compound  symmetry  theory  result  experiment
La3Tl intermetallic  Pm-3m  r2SCAN  fractional change in magnetic moment per fractional change in volume 4.73; bulk modulus 37.8 GPa  -
Rb2ZrBr2Cl4  I4/mmm  r2SCAN + spin-orbit coupling  spin splitting of the valence band 0.00 meV; VB spin-splitting coefficient α 0.00 eV Å; CB spin splitting 0.00 meV; spin-splitting coefficient α for conduction electrons 0.00 eV Å  -
gold antimonide AuSb2  Pnnm  r2SCAN+rVV10  ΔHf -0.03 eV atom⁻¹  AuSb2 (Pa-3): formation enthalpy = -16.2 kJ/mol, or -0.05597 eV/atom (298 K, solution calorimetry in liquid Sb)
Sc2RhPt9  P4/mmm  r2SCAN  ωp 3.99 eV; RMS Fermi velocity 3.31 ×10⁵ m/s; resistivity–mean free path product (ρλ) 12.0 ×10⁻¹⁶ Ω m²; lowest free-carrier plasma energy 2.82 eV; ħω_p (max) 4.46 eV; resistivity–mean free path product along the best axis 9.92 ×10⁻¹⁶ Ω m²  -
C6H12O6  P-1  r2SCAN+rVV10  energy above the convex hull 187 meV per atom; E_coh 4.42 eV atom⁻¹; mass density 1.66 g/cc  -
LiMg2Rh intermetallic  Fm-3m  r2SCAN  ε′(633 nm) -13; imaginary part of the dielectric function at 633 nm 14  -
lanthanum ruthenium gallium carbide LaRu2Ga2C  P4/mmm  r2SCAN  elastic constant C11 329 GPa; elastic constant C12 135 GPa; elastic constant C13 80.1 GPa; elastic constant C33 223 GPa; elastic constant C44 83.2 GPa; elastic constant C66 135 GPa  -
ZrPd6Zn5 intermetallic  Cmmm  r2SCAN  ΔHf -0.60 eV atom⁻¹  -
potassium silver yttrium chloride KAgYCl5  C2/c  r2SCAN+rVV10  electron effective mass at 7° from [101] 0.54 m_0; electron effective mass along the b axis 0.71 m_0; electron effective mass at 15° from [10−1] 1.1 m_0  -
yttrium chromium aluminum carbide Y2Cr4Al3C3  C2/c  r2SCAN  average Bader charge of Y 1.65 e; average Bader charge of Cr 0.77 e; average Bader charge of Al -0.46 e; average Bader charge of C -1.67 e  -
Nb4SnB2As  P-6m2  r2SCAN  ΔHf -0.65 eV atom⁻¹  -
Mg5Pd3  I4/mcm  r2SCAN  unscreened intraband plasma energy 5.76 eV; smallest principal value of unscreened ħω_p 5.60 eV; lowest plasmon frequency 9.46 eV; quasi-static Q_LSPR (−ε1/ε2) at 633 nm 1.8; opaque-surface solar absorptance α_sol 22 %; visible light transmittance of a 10 nm film 43 %  -